rhombohedral Y3Sc4N7 (R3m, #160) by r²SCAN => formation energy -2.0 eV atom⁻¹
hexagonal WSn2 (P6_222, #180) by PET-OMAD-S (machine-learned potential) => formation energy 0.4 eV atom⁻¹
rock-salt strontium sulfide by PET-OMAD-S+D3(BJ) (machine-learned potential) => formation energy -2.4 eV atom⁻¹ [expt.: formation enthalpy -472.4 kJ/mol (298 K)]
tetragonal sodium tetraselenophosphate (P-42_1c, #114) by MS2 (remark: doubtful: it includes the strain energy of another functional's geometry) => formation energy -0.8 eV atom⁻¹
orthorhombic CsRbPdBr5Cl (Imm2, #44) by r²SCAN => formation energy -1.3 eV atom⁻¹
rhombohedral Zn2AsBr (R3m, #160) by optB88-vdW (remark: doubtful: it includes the strain energy of another functional's geometry) => formation energy -0.4 eV atom⁻¹
orthorhombic TaVTi2O8 (Immm, #71) by BLYP => formation energy -3.1 eV atom⁻¹
GaAl4Sb5 (R3m) by r²SCAN (remark: doubtful: it includes the strain energy of another functional's geometry) => formation energy -0.2 eV atom⁻¹
zinc-blende tin carbide by WC (remark: doubtful: it includes the strain energy of another functional's geometry) => formation energy 0.8 eV atom⁻¹
orthorhombic PdAuSn8 (C222, #21) by GGA-PBE => formation energy -0.1 eV atom⁻¹
monoclinic ZrHfTi2O8 (P2, #3) by GGA-PBE => formation energy -3.3 eV atom⁻¹
trigonal HfZrTiN3 (P3m1, #156) by r²SCAN => formation energy -2.0 eV atom⁻¹
monoclinic Sn2PbSi2Ge5 (C2, #5) by MACE-MPA-0 (machine-learned potential) => formation energy 0.1 eV atom⁻¹
3R-gallium selenide by rev-vdW-DF2 => formation energy -0.6 eV atom⁻¹ [expt.: GaSe (phase not stated): formation enthalpy -0.759 eV/atom (298 K, combustion calorimetry)]
rhombohedral bismuth selenide (R-3m, #166) by rSCAN (remark: doubtful: it includes the strain energy of another functional's geometry) => formation energy -0.4 eV atom⁻¹ [expt.: formation enthalpy -139.6 kJ/mol (powder, 298 K, EMF of concentration cells)]
tetragonal CaCO (I4mm, #107) by GGA-PBEsol => formation energy -0.7 eV atom⁻¹
rhombohedral NiSnBr6 (R3, #146), two-dimensional structure, 1 ML by GGA-PBEsol (remark: doubtful: it includes the strain energy of another functional's geometry) => formation energy -0.7 eV atom⁻¹
monoclinic SnPtSSe3 (Pm, #6) by r²SCAN+D3(BJ) => formation energy -0.5 eV atom⁻¹
rhombohedral sodium tantalate (R-3, #148) by r²SCAN => formation energy -2.9 eV atom⁻¹ [expt.: NaTaO3 (orthorhombic perovskite, Pnma): formation enthalpy -1378 kJ/mol (powder, 298 K, oxide melt solution calorimetry with thermochemical cycle)]
Ta3S2O2 (Pm) by GGA-PBE => formation energy -1.3 eV atom⁻¹
In4GaAs3Sb2 (Cm) by rev-vdW-DF2 => formation energy -0.1 eV atom⁻¹
orthorhombic BaPb (Cmcm, #63) by GGA-PBEsol => formation energy -0.6 eV atom⁻¹ [expt.: formation enthalpy -150 kJ/mol]
Ti2Ag (I4/mmm) by GGA-PBEsol (remark: doubtful: it includes the strain energy of another functional's geometry) => formation energy -0.1 eV atom⁻¹ [expt.: formation enthalpy -6.901 kJ/mol (powder, direct synthesis calorimetry)]
tetragonal Al3As2Sb (I-4m2, #119) by GGA-PBE => formation energy -0.4 eV atom⁻¹